Within PET-OMat-S (machine-learned potential), Ag<sub>2</sub>Rh in I4/mmm is found to have a single-crystal elastic constant C44 of 53.56 GPa, a ν<sub>VRH</sub> of 0.350, a polycrystalline longitudinal sound velocity of 4.087 km/s, a speed of sound (shear waves, polycrystal) of 1.964 km/s and a Debye temperature derived from elastic moduli of 258.5 K.

Pb<sub>2</sub>AcKSe<sub>4</sub> in I4/mmm was studied in TASK, where its reciprocal of the direction-averaged inverse hole effective mass equals 0.238 m_0.

Mn<sub>4</sub>PdCo<sub>3</sub> in Im-3m (on the lattice of Co3NiMn4) was studied in LDA, where its net spin moment equals 2.05 μB/atom.

Within optB86b-vdW, CoFeCrGe in F-43m (remark: doubtful) is found to have a net spin moment of 0.66 μB/atom. Experiment gives CoFeCrGe (F-43m) a saturation moment per atom of 0.75 μB (polycrystal, 5 K, M(H) in a PPMS).

Within PBEsol, BiAuCa<sub>2</sub> in Immm is found to have a volume of 26.2 Å³/atom.

Within r2SCAN, ordered Ca<sub>0.5</sub>Sr<sub>1.5</sub>Zn in P4mm is found to have a 300 K lattice-scattering resistivity in the basal plane of 27.61 μΩ-cm, a ρ<sub>c</sub> (phonon-limited, 300 K) of 25.54 μΩ-cm, an electron-phonon interaction constant lambda of 0.284 and an electron mean free path (EMFP) at 300 K of 8.259 nm.

ZnTe (zinc telluride) in P6<sub>3</sub>mc (at 1 GPa) was studied in PBEsol, where its lowest zone-centre optic mode frequency (negative when imaginary) equals 25.67 cm-1.

AlPt<sub>5</sub>Hf in P4/mmm was studied in LDA, where its formation energy per atom equals -0.98 eV/atom.

MoAuLiSe<sub>4</sub> in I-4 was studied in r2SCAN, where its volume equals 27.3 Å³/atom.

Within rev-vdW-DF2, InPd<sub>9</sub>Sb<sub>2</sub> in P-3m1 is found to have a computed energy band gap of 0.00 eV.

AuRb<sub>4</sub>ICl<sub>2</sub> in P2/m was studied in r2SCAN+SOC, where its formation energy per atom equals -1.61 eV/atom.

Within PBEsol, Ag<sub>4</sub>AuRh in Pmmm is found to have a volume of 16.2 Å³/atom.

In<sub>3</sub>Ru in P4<sub>2</sub>/mnm (+1% biaxial strain in the (110) plane) was studied in PET-OMAD-S+D3(BJ) (machine-learned potential), where its ΔE vs. the undeformed cell equals 2.437 meV/atom and its average in-plane stress (tensile positive) equals 1.812 GPa.

ordered Mg<sub>0.8</sub>Zn<sub>0.2</sub>Se in I-4m2 was studied in PBEsol, where its electron effective mass equals 0.17 m_0.

Within r2SCAN, Y2TeSe in R3m (+1.5% uniaxial strain along [11-20]) is found to have a volume of 26.8 Å³/atom.

PdRb<sub>2</sub>AsP in P2<sub>1</sub>/m was studied in r2SCAN, where its volume equals 29.9 Å³/atom.

IrPt2Ni in Pmmm was studied in HSE06, where its computed energy band gap equals 0.00 eV.

GaIn<sub>2</sub>Zr in I4/mmm (at 1 GPa) was studied in TPSS, where its volume equals 20.3 Å³/atom.

Sr<sub>2</sub>RaSe<sub>3</sub> in P-3m1 (+2% biaxial strain in the (11-20) plane, other dimensions held) was studied in PBEsol, where its ΔE vs. the undeformed cell equals 7.759 meV/atom and its average in-plane stress (tensile positive) equals 1.828 GPa.

Within r2SCAN+D4, GaCsSbH in P3m1 is found to have a formation energy per atom of -0.41 eV/atom.

Ag<sub>2</sub>Au<sub>3</sub>Cd<sub>3</sub> in C2/m was studied in PBEsol, where its B<sub>0</sub> equals 118 GPa.

Ga<sub>2</sub>Ag<sub>2</sub>LaSr in P-3m1 (+2.4% uniaxial strain along [11-20], other dimensions held) was studied in PBEsol (remark: doubtful: it relaxed to a cell whose proportions differ from the given one's by over 8%), where its density of states N(E) averaged over approximately E<sub>F</sub> ± 0.2 eV equals 0.826 states/eV per atom, its ΔE vs. the undeformed cell equals 3.767 meV/atom and its uniaxial stress (tension positive) equals 2.144 GPa.

Within sX-LDA, CaP<sub>3</sub> (calcium triphosphide) in C2/m (on the lattice of BaP3) is found to have a computed energy band gap of 1.02 eV.

Within HSE06, ordered Cd<sub>0.25</sub>Zn<sub>0.75</sub>O in R-3m is found to have an electron effective mass of 0.21 m_0.

TaRhAl in Imma (on the lattice of TaCuAl) was studied in LDA, where its computed energy band gap equals 0.00 eV.

Within WC, BeO (beryllium oxide) in I4/m is found to have a formation energy per atom of -2.69 eV/atom. When BeO (bromellite, P63mc) is measured, the formation enthalpy is -145.7 kcal/mol.

ordered In<sub>0.6</sub>Al<sub>0.4</sub>As<sub>0.6</sub>P<sub>0.4</sub> in Cm was studied in PBEsol, where its formation energy per atom equals -0.31 eV/atom.

Al<sub>5</sub>W in R32 was studied in EAM (force field) (remark: doubtful: it relaxed to a cell whose proportions differ from the given one's by over 8%), where its volume equals 17.0 Å³/atom.

Within HSE12, Pd<sub>7</sub>Sr in Fm-3m is found to have a volume of 16.5 Å³/atom.

Al<sub>2</sub>InFe in I4/mmm was studied in HSE06 (remark: doubtful), where its formation energy per atom equals 0.12 eV/atom.

Zr<sub>2</sub>HfS<sub>2</sub>Se<sub>4</sub> in P3m1 was studied in rVV10, where its lowest zone-centre optic mode frequency (negative when imaginary) equals 20.32 cm-1.

SnZnNa<sub>2</sub>Te<sub>4</sub> in I-4 was studied in r2SCAN+rVV10, where its electron effective mass equals 0.93 m_0.